Simulation summary

Formula & Symmetry & System & Method & Remark & Result & measured \\
\hline
Mo$_2$Ti & Cmmm & - & DFT (r2SCAN) & - & λ$_{ep}$ 0.715; electron mean free path (EMFP) at 300 K 4.239 nm & - \\
CrSi$_2$ & Fddd & (001) biaxial strain, ε = +1% & hybrid DFT (HSE06) & - & cell parameter a 4.367 Å; b 7.612 Å; c lattice constant 8.327 Å; density ρ 5.191 g/cm^3; nearest-neighbor distance averaged over all atoms 2.432 Å; minimum distance from Si to its nearest neighbors 2.432 Å & unstrained CrSi2 (C40, P6222): density = 4910 kg/m³ \\
BiZn$_2$Pb$_2$SbF$_2$ & P4mm & - & MS0 & - & density of states N(E) averaged over approximately E$_F$ ± 0.2 eV 0.188 states/eV per atom & - \\
InSc$_3$Zn$_2$O$_8$ & R$\bar{3}$m & same cell size and shape as Zn$_2$Al$_3$InO$_8$ & r2SCAN+D3(BJ)-ATM & without LO-TO splitting & top zone-centre optical mode 793 cm-1 & - \\
Ta2MoGa & P4/mmm & - & DFT-PBEsol & - & ρλ perpendicular to the c-axis 9.979 10⁻¹⁶ Ω m²; bulk resistivity × MFP, c direction 12.25 10⁻¹⁶ Ω m²; Voigt-Reuss-Hill Poisson ratio ν$_{VRH}$ 0.314; polycrystalline longitudinal sound velocity 4.938 km s⁻¹; transverse sound velocity v$_t$ of the polycrystalline aggregate 2.572 km s⁻¹; Θ$_D$ (elastic) 338.4 K & - \\
In$_5$N$_4$As & I$\bar{4}$m2 & - & DFT (r2SCAN) & - & formation energy 0.0 eV/atom & - \\
PdZr$_6$Si$_2$ & P$\bar{6}$2m & - & hybrid DFT (HSE06) & - & density of states N(E) averaged over approximately E$_F$ ± 0.2 eV 0.712 states/eV per atom & - \\
η-Mn3N2 & I4/mmm & +3% biaxial strain in the (001) plane & DFT (r2SCAN) & - & density of states N(E) averaged over approximately E$_F$ ± 0.4 eV 0.261 states/eV per atom; max. Γ phonon freq. (computed cell) 667.6 cm-1; highest spin moment of any atom 3.644 μB; strain energy 17.65 meV per atom & unstrained Mn3N2 (I4/mmm): ordered moment = 3.4 μB (for Mn, 11 K, neutron powder diffraction) \\
Al$_3$GaIn$_2$P$_6$ & P3m1 & - & MS2 & - & computed direct gap E$_g$,dir 1.603 eV & - \\
Y2AuCu & Amm2 & - & PET-MAD-S 1.6 (machine-learned potential) & - & G$_{VRH}$ 24.60 GPa; Hill-averaged Young's modulus 66.41 GPa; Voigt-Reuss-Hill Poisson ratio ν$_{VRH}$ 0.349; polycrystalline longitudinal sound velocity 3.653 km s⁻¹; transverse sound velocity v$_t$ of the polycrystalline aggregate 1.757 km s⁻¹; Θ$_D$ (elastic) 207.3 K & - \\
Au$_3$PSe$_4$ & Pmn2$_1$ & - & vdW-DF3-opt1 & doubtful: the gap is so narrow that the bands may be inverted & effective mass of electrons 0.39 m_e & - \\
Zn$_4$HgCdSe$_2$Te$_4$ & P2 & - & DFT-PBEsol & doubtful: the cell and its end members may not have kept one structure & excess enthalpy over a mechanical mixture of P2 CdZn$_2$SeTe$_2$ and P2 HgZn$_2$SeTe$_2$ 0.261 meV per atom & - \\